Si2C (disilicon carbide) (space group Imm2), (100) slab, t_film = 8.1 Å | GGA-PBEsol | ionization potential 5.10 eV
Bi2Sb4Te9 (space group C2/m), atomically thin sheet, number of layers: 2 | PBEsol+D3 | ionization potential 4.66 eV
ScCl3 (scandium trichloride), substitutional Br on the Cl site (BrCl) in a sheet, 1 out of 24 | GGA-PBE | ionization potential 7.86 eV
AlGa2In2As5 (space group R3m), (11-20) slab, t_film = 8.3 Å | DFT-LDA | ionization potential 5.09 eV
rhombohedral Sb2Se3 (space group R-3m), sheet, 3 layers | r2SCAN+rVV10 | ionization potential 5.28 eV [experiment: Sb2Se3 (orthorhombic, Pbnm setting, Pnma): ionisation energy = 5.13 eV ((100) face, XPS valence band edge and secondary electron cut-off)]
Zn2AsI (space group P3m1), (11-20) slab, t_film = 4.2 Å | GGA-PBEsol | ionization potential 5.73 eV
ordered GeS0.5Se0.5 (space group Pmc21), atomically thin sheet, number of layers: 2 | DFT-LDA (remark: doubtful) | ionization potential 4.62 eV [experiment: GeS0.5Se0.5 (alloy, Pnma): ionisation energy = 5.6 eV (XPS)]
SnO (tin(II) oxide) (space group Pmn21), atomically thin sheet, number of layers: 2 | r2SCAN+D3(BJ) | ionization potential 5.44 eV [experiment: SnO (P4/nmm): ionisation energy = 4.65 eV (film, p-type, measured in air, photoelectron spectroscopy in air)]
orthorhombic tridymite (silicon(IV) oxide) (space group C2221), (110) slab, t_film = 4.4 Å | PBE+D3(BJ) | ionization potential 8.33 eV [experiment: SiO2 (amorphous): ionisation energy = 9.4 eV]
TiGeO4 (space group Cmmm), (010) slab, t_film = 13.0 Å | r2SCAN meta-GGA | ionization potential 8.11 eV
AgPS3 (space group C2/m), (110) slab, t_film = 17.0 Å | GGA-PBE | ionization potential 5.74 eV
ordered Ge0.25Si0.75 (space group Cmcm), (110) slab, H-passivated thin film, t = 12.7 Å | HSE06@PBE | ionization potential 4.96 eV
YOI (space group P4/nmm), sheet, 1 layer | HSE06@PBE | ionization potential 6.85 eV
fluorite CdF2 (space group Fm-3m), (110) surface, 5.8 Å film | HSE06@PBE | ionization potential 8.90 eV [experiment: CdF2 (Fm-3m): ionisation energy = 11.7 eV (photoemission threshold, UPS)]
ordered InSe0.75S0.25 (space group C2/m), atomically thin sheet, number of layers: 2 | PBE+D3(BJ) | ionization potential 5.80 eV
ordered Sn0.5Ge0.5O2 (space group I41md), (110) slab, t_film = 7.0 Å | HSE06 hybrid DFT (remark: doubtful: the step to a band edge, which was taken from another method's bands, may not hold here) | ionization potential 9.11 eV
wulfenite (PbMoO4) (space group I41/a), (001) surface, 15.4 Å film | GGA-PBE | ionization potential 7.20 eV
diamond-cubic Ge (space group Fd-3m), (110) surface, 4.0 Å film, hydrogen-capped | BLYP | ionization potential 4.69 eV
3R-tungsten(IV) sulfide, atomically thin sheet, number of layers: 2 | DFT-LDA (remark: doubtful) | ionization potential 5.43 eV [experiment: WS2 (R3m): ionisation energy = 5.74 eV (film, 1 layer)]
AgAlS2 (space group P3m1), (11-20) surface, 15.7 Å film | PBE+D3 | ionization potential 5.75 eV
GaTe (space group R3m), sheet, 2 layers | HSE06@PBE (remark: doubtful) | ionization potential 5.15 eV [experiment: GaTe (C2/m): ionisation energy = 4.95 eV]
PtS2 (platinum disulphide) (space group P-3m1), atomically thin sheet, number of layers: 3 | r2SCAN meta-GGA | ionization potential 5.62 eV
tetragonal AISe, (110) slab, t_film = 4.3 Å | GGA-PBEsol | ionization potential 5.85 eV
ordered Sn0.25Si0.75 (space group Pmn21), (100) slab, H-passivated thin film, t = 4.0 Å | GGA-PBEsol | ionization potential 5.01 eV
Sn2GeSe6 (space group P-31m), atomically thin sheet, number of layers: 3 | HSE06@PBE | ionization potential 6.22 eV
ordered Mg0.5Zn0.5Se, (11-20) surface slab, film thickness ~8 Å | HSE06@PBE | ionization potential 6.70 eV
HfTiO4 (space group I-4m2), (100) surface, 7.8 Å film | PW91 | ionization potential 6.88 eV
BiSbSTe2 (space group C2/m), sheet, 1 layer | PBE+D3 | ionization potential 4.53 eV
Li2TiO3 (lithium metatitanate) (space group C2/c), (010) slab, t_film = 4.3 Å | revPBE | ionization potential 5.78 eV
CuI (space group P3m1), sheet, 3 layers | r2SCAN meta-GGA | ionization potential 4.94 eV [experiment: CuI (F-43m): ionisation energy = 5.2 eV]
Zn2MgO3 (space group P3m1), (11-20) slab, t_film = 9.8 Å | GGA-PBE | ionization potential 5.63 eV
TiSiO4 (titanium orthosilicate) (space group I41md), (110) slab, t_film = 8.8 Å | RPBE | ionization potential 7.63 eV